Computed values

wurtzite zinc(II) oxide, biaxial ε∥ = +1.5%, (0001) plane
functional: PET-OMat-S+D3(BJ) (machine-learned potential)
E_strain: 3.447 meV atom⁻¹
average in-plane stress (tensile positive): 2.999 GPa

RuTi2C2N (space group #164), at the lattice parameters of HfTi2C2N
functional: r²SCAN
electronic DOS in a window of about ±0.2 eV centered on the Fermi energy: 0.798 states/eV per atom

anti-CdI2-type disilver fluoride, under uniaxial strain of -1% in the [1-100] direction
functional: r²SCAN
lowest ω_opt(Γ) (< 0 if imaginary): 77.71 cm⁻¹

YAlN2 (space group #156)
functional: HSE06@PBE
calculated energy band gap: 2.90 eV

baddeleyite (zirconium oxide), pressure: 12 GPa
functional: PBEsol
unit cell dimension a: 4.964 Å
cell length b: 5.209 Å
c-axis length: 5.028 Å
calculated density: 6.343 g cm⁻³
average distance from each atom to its closest neighbor: 2.041 Å
shortest O nearest-neighbour distance: 2.013 Å
lab value: ZrO2 (monoclinic (baddeleyite), P21/c): a = 5.145, b = 5.208 Å (on the paper's own axes); ZrO2 (monoclinic, P21/c) at ambient pressure: density = 5.7 g/cm³

wurtzite gallium(III) nitride (space group #186)
functional: PBEsol
bulk elastic modulus: 189 GPa
lab value: bulk modulus = 210 GPa (hexagonal, Voigt average of measured single-crystal stiffnesses)

RuMo (space group #164)
functional: r²SCAN
electronic DOS in a window of about ±0.2 eV centered on the Fermi energy: 0.840 states/eV per atom
average Fermi velocity: 4.589 10⁵ m/s
orientationally averaged unscreened plasma frequency: 6.646 eV
intraband plasma frequency ωp (E ∥ ab): 7.308 eV
orientationally averaged ρλ figure of merit: 6.492 10⁻¹⁶ Ω m²
in-plane ρλ product: 5.361 10⁻¹⁶ Ω m²

L12 Pt3Sn (space group #221), pressure: 9 GPa
functional: optB88-vdW
electronic DOS in a window of about ±0.2 eV centered on the Fermi energy: 0.316 states/eV per atom
average Fermi velocity: 3.053 10⁵ m/s

1T-lithium titanium disulfide, biaxial ε∥ = -0.8%, (11-20) plane
functional: PBEsol
electron-phonon coupling constant λ: 0.691
electron mean free path at room temperature: 2.030 nm

CdHg3S4 (space group #215)
functional: PBE
mixing energy relative to HgS and CdS in the F-43m structure: 3.209 meV atom⁻¹

Cd2ZnSeTe2 (space group #119)
functional: PET-OMat-S (machine-learned potential)
Hill-averaged shear modulus GH: 15.63 GPa
Young's modulus E in the Hill approximation: 41.43 GPa
elastic stiffness constant C11: 64.81 GPa
elastic stiffness constant C12: 19.81 GPa
elastic stiffness constant C13: 33.26 GPa
elastic stiffness constant C33: 52.60 GPa

TaV2 Laves phase (space group #227)
functional: AM05
atomic volume: 14.6 Å³ per atom
lab value: volume = 15.29 Å³/atom (diffraction)

GaAlN2 (space group #156), biaxial ε∥ = -1%, (11-20) plane
functional: r²SCAN
harmonic mean of the directional hole effective masses: 0.697 m0
E_strain: 3.079 meV atom⁻¹
average in-plane stress (tensile positive): -4.325 GPa

HfSiC2 (space group P3m1), +1.6% biaxial strain in the (0001) plane
functional: PBE
conduction-band effective mass: 0.32 m0

rock salt sodium bromide, biaxial ε∥ = -1.5%, (110) plane
functional: r²SCAN
harmonic mean of the directional hole effective masses: 1.060 m0
E_strain: 1.553 meV atom⁻¹
average in-plane stress (tensile positive): -0.703 GPa

3R-copper scandium oxide
functional: PBEsol
remark: doubtful
orientation-averaged linear thermal expansion coefficient αL(300 K): 2.168 ×10⁻⁶ K⁻¹